DFT results

rhombohedral Sb2O3F3 [No. 155] | DFT-r2SCAN | V/N: 14 Å³/atom
BSO4F [P3] | DFT-r2SCAN | V/N: 13 Å³/atom
tetragonal ZnAl2SnN4 [No. 121] | DFT-r2SCAN | V/N: 12 Å³/atom
hexagonal In3Ga9O17 [No. 194] | r2SCAN+rVV10 | V/N: 12 Å³/atom
monoclinic Ni8Ge3O12(AsO4) [No. 6] | DFT-r2SCAN | V/N: 10 Å³/atom
orthorhombic CaWB4 [No. 55] | DFT-r2SCAN | V/N: 11 Å³/atom
cubic KSr3Ta4O12 [No. 204] | DFT-r2SCAN | V/N: 13 Å³/atom
Li2PbSiTe4 [I-42m] | r2SCAN+rVV10 | V/N: 29 Å³/atom
orthorhombic TiSF [No. 59] | r2SCAN+rVV10 | V/N: 16 Å³/atom
orthorhombic AlV3O6F2 [No. 51] | r2SCAN+U | V/N: 10 Å³/atom
h-MgO [P63/mmc] | DFT-HSE06 | V/N: 11 Å³/atom [experimental value: MgO (Fm-3m): volume = 9.34 Å³/atom (diffraction)]
tetragonal ScMgNiGa2Al10 [No. 99] | DFT-r2SCAN | V/N: 16 Å³/atom
Ba2Ge [Pnma] | DFT-r2SCAN | V/N: 39 Å³/atom [experimental value: volume = 38.42 Å³/atom (diffraction)]
BaPtGe [P213] | DFT-r2SCAN | V/N: 26 Å³/atom [experimental value: volume = 25.59 Å³/atom (diffraction)]
Cs2HgSiTe4 [Fddd] | r2SCAN+rVV10 | V/N: 40 Å³/atom
cubic Er2W3O12 [No. 230] | PBE0 | V/N: 19 Å³/atom
cristobalite-type BPO4 | DFT-r2SCAN | V/N: 11 Å³/atom [experimental value: volume = 10.38 Å³/atom (diffraction)]
CdI2-type RhTe2 | r2SCAN+rVV10 | V/N: 24 Å³/atom [experimental value: RhTe2 (Pa-3): volume = 22.27 Å³/atom (diffraction)]
tetragonal ZrTiRu2Te2 [No. 115] | DFT-r2SCAN | V/N: 20 Å³/atom
CrMoSe2S2 [P-6m2] | r2SCAN+rVV10 | V/N: 19 Å³/atom
monoclinic BiSbS3 [No. 12] | DFT-r2SCAN | V/N: 27 Å³/atom
tetragonal NiCu2Zn [No. 139] | DFT-r2SCAN | V/N: 12 Å³/atom [experimental value: NiCu2Zn (P4/mmm): volume = 12.01 Å³/atom (diffraction)]
monoclinic LuBi3O6 [No. 7] | DFT-r2SCAN | V/N: 16 Å³/atom
2H-MoSe2 | r2SCAN+rVV10 | V/N: 21 Å³/atom